Task: estimate the GGA-PBEsol result for tetragonal NiMn2W in #123.
Answer: mean atomic volume 11.7 A^3/atom

Q: What does GGA-PBEsol give for tetragonal Sr4Sb2S in #139?
A: The mean atomic volume is 35.8 A^3/atom.

Q: What does HSE give for tetragonal Mo8Hf in #139?
A: The mean atomic volume is 15.9 A^3/atom.

Task: estimate the HISS result for tetragonal PbTaY in #129.
Answer: mean atomic volume 24.2 A^3/atom

Q: What does HISS give for trigonal Pt2RhMo3 in #156?
A: The mean atomic volume is 15.0 A^3/atom.

Q: What does r²SCAN give for NiAs-type BaO in #194 (biaxially strained by -3% in the (10-10) plane)?
A: The mean atomic volume is 19.9 A^3/atom.

Experiment gives Cu2O (Pn-3m) a volume of 12.97 Å³/atom (diffraction).
Task: estimate the SevenNet-l3i5 (machine-learned potential) result for orthorhombic Cu2O in #74.
Answer: mean atomic volume 12.8 A^3/atom

Task: estimate the r²SCAN result for orthorhombic BiCu2BSe4 in #40.
Answer: mean atomic volume 22.1 A^3/atom

In experiments on unstrained TiO2 (P42/mnm), the volume is 10.41 Å³/atom (diffraction).
Task: estimate the rigid-ion Morse (force field) result for TiO2-B (under uniaxial strain of -0.5% in the [100] direction) (remark: doubtful: it relaxed to a cell whose proportions differ from the given one's by over 8%).
Answer: mean atomic volume 12.2 A^3/atom

Q: What does r²SCAN give for cubic TlCu7 in #225?
A: The mean atomic volume is 13.0 A^3/atom.

Task: estimate the MACE-MPA-0 (machine-learned potential) result for tetragonal Ir6FeW in #123.
Answer: mean atomic volume 14.5 A^3/atom

Task: estimate the GGA-PBEsol result for PtCd4 in Ccce (remark: doubtful).
Answer: mean atomic volume 22.9 A^3/atom